Formula; Space group; System; Functional; Remark; Result; measured
rhombohedral Al2 As1 P1; R3m, no. 160; -0.5% isotropic strain within the (0001) plane; DFT (PBEsol); -; "minimum optical phonon frequency ω_min at the Γ point (imaginary modes negative) 84.92 cm⁻¹; direction-averaged optical dielectric constant 8.883"; -
monoclinic Pt1 S4 Sn1; C2/m, no. 12; +3% isotropic strain within the (001) plane; optB88-vdW; -; theoretical minimum direct band gap 1.042 eV; -
cubic boron nitride (BN); F4̄3m, no. 216; -; GW (G0W0 from PBE); -; theoretical band gap Eg 6.12 eV; band gap 6.4 eV (zincblende, 300 K)
PbGe3Se4; Cm; +2% biaxial strain in the (010) plane, other dimensions held; DFT (PBEsol); -; "mean nearest-neighbour (NN) spacing 2.693 Å; shortest bond length from Se to its first coordination sphere 2.631 Å; maximum first-shell Se–neighbour separation r_max 3.260 Å"; -
monoclinic Ge1 Ni4 Si1; C2/m, no. 12; -; DFT (PBE); -; electronic density of states near the Fermi level (within about 0.4 eV) 0.547 states/eV per atom; -
orthorhombic titanium orthosilicate (TiSiO₄); Cmmm, no. 65; -; rigid-ion Morse (force field); -; minimum optical phonon frequency ω_min at the Γ point (imaginary modes negative) 37.96 cm⁻¹; -
tetragonal Te8 Ti1 W1; P422, no. 89; -; optB88-vdW; -; mean atomic volume 30.7 Å^3/atom; -
trigonal Ge2 Sb1 Sc1 Te5; P3m1, no. 156; -; rev-vdW-DF2; doubtful; effective mass of electrons 0.39 m0; -
Li3Ga; Fm-3m; -; DFT (r2SCAN); -; "electronic density of states near the Fermi level (within about 0.2 eV) 0.376 states/eV per atom; mean magnitude of the group velocity on the Fermi surface 8.550 10⁵ m/s"; -
tetragonal Ba3 O9 Sn1 Ti2; P4/mmm, no. 123; P = 16 GPa; PBE0; -; theoretical minimum direct band gap 4.167 eV; -
orthorhombic Al1 B1 P2; Pmm2, no. 25; -; DFT-LDA; -; theoretical band gap Eg 0.50 eV; -
monoclinic Mn1 O7 Sb2 Zn1; C2, no. 5; uniaxial strain ∥ [010]: -0.8%; DFT-LDA; -; "maximum site-projected spin moment 4.647 μB; energy difference ΔE with respect to the unstrained lattice 0.092 meV/atom; uniaxial stress σ (positive in tension) -0.252 GPa"; -
tetragonal Pb1 S1 Se1 Sn1; P4/mmm, no. 123; uniaxial strain ∥ [110]: +2%; DFT (PBE); -; "energy difference ΔE with respect to the unstrained lattice 3.732 meV/atom; uniaxial stress σ (positive in tension) 2.121 GPa"; -
indium(II) selenide (InSe); -; 2D sheet, uniaxial strain εxx = +2%, x ∥ shortest lattice vector; DFT (PBEsol); -; "hole effective mass mh* harmonically averaged over directions 0.660 m0; energy difference ΔE with respect to the unstrained lattice 1.560 meV/atom; in-plane uniaxial stress (+ tensile, − compressive) 0.573 N/m"; -
α-CsSnI3; Pm-3m; +0.8% uniaxial strain along [001]; PET-OMAD-S (machine-learned potential); -; "energy difference ΔE with respect to the unstrained lattice 0.366 meV/atom; uniaxial stress σ (positive in tension) 0.305 GPa"; -
monoclinic Ge1 Ni8 Si7; Pm, no. 6; -; DFT (r2SCAN); -; E_form -0.45 eV per atom; -
trigonal C3 Ta2 Zr1; P3̄m1, no. 164; uniaxial strain ∥ [0001]: +1.6%; r2SCAN+SOC; -; "electronic density of states near the Fermi level (within about 0.2 eV) 0.281 states/eV per atom; energy difference ΔE with respect to the unstrained lattice 4.227 meV/atom; uniaxial stress σ (positive in tension) 7.381 GPa"; -
monoclinic S1 Se1 Sn1; C2/m, no. 12; uniaxial strain ∥ [010]: +2%; PBE+D3(BJ); -; "energy difference ΔE with respect to the unstrained lattice 2.739 meV/atom; uniaxial stress σ (positive in tension) 1.858 GPa"; -
cubic argentous oxide; Pn3̄m, no. 224; uniaxial strain ∥ [110]: +1.5%; PET-MAD-S 1.6 (machine-learned potential); -; mean atomic volume 18.0 Å^3/atom; unstrained Ag2O (Pn-3m): volume 17.50 Å³/atom (diffraction)
FeOCl-type titanium nitride bromide; -; uniaxial strain ∥ [001]: -1.5%; PBE+D3(BJ); -; minimum optical phonon frequency ω_min at the Γ point (imaginary modes negative) 71.96 cm⁻¹; -
hexagonal Al1 Hf4 N3; P6₃/mmc, no. 194; -; DFT (PBEsol); -; E_form -1.61 eV per atom; -
hexagonal Fe1 Ge4 Mg3 Na3; P6₃mc, no. 186; -; DFT (PBE); -; E_form -0.05 eV per atom; -
Cs2PtCl6; Fm-3m; -1.5% uniaxial strain along [001]; DFT (PBE); -; theoretical minimum direct band gap 2.000 eV; unstrained Cs2PtCl6 (Fm-3m): optical gap 2.16 eV (powder)
rhombohedral B1 Ga3 P4; R3m, no. 160; -; MACE-MPA-0+D3(BJ) (machine-learned potential); -; E_form -0.21 eV per atom; -
hexagonal Pt2 Si3; P6₃/mmc, no. 194; -1.5% isotropic strain within the (0001) plane; MACE-MPA-0 (machine-learned potential); -; minimum optical phonon frequency ω_min at the Γ point (imaginary modes negative) 43.97 cm⁻¹; -
tetragonal Hf2 O6 Sn1 Sr1; P4/mmm, no. 123; -; DFT (PBEsol); doubtful; hole effective mass mh* harmonically averaged over directions 1.491 m0; -
trigonal S3 Se1 Zr2; P3̄m1, no. 164; -; PBE+D3(BJ); -; E_form -1.41 eV per atom; -
rhombohedral B3 Ga2 In1 P6; R3, no. 146; P = 3 GPa; rev-vdW-DF2; -; theoretical band gap Eg 0.00 eV; -
beta-YDS; C2/m, no. 12; -; DFT (PBEsol); -; effective mass of electrons 0.52 m0; -
orthorhombic Mn1 Ni1 Pd1 Pt1; Pmmm, no. 47; -; PET-OMat-S (machine-learned potential); without LO-TO splitting; top zone-centre optical mode 233 cm⁻¹; -
trigonal Hg1 Mg1 Te3 Zn1; P3m1, no. 156; -4.5% biaxial strain in (0001), no Poisson relaxation; MACE-MPA-0 (machine-learned potential); without LO-TO splitting; top zone-centre optical mode 275 cm⁻¹; -
orthorhombic Ge3 N8 Si3; Imm2, no. 44; -; PBE+D3; -; hole effective mass mh* harmonically averaged over directions 0.742 m0; -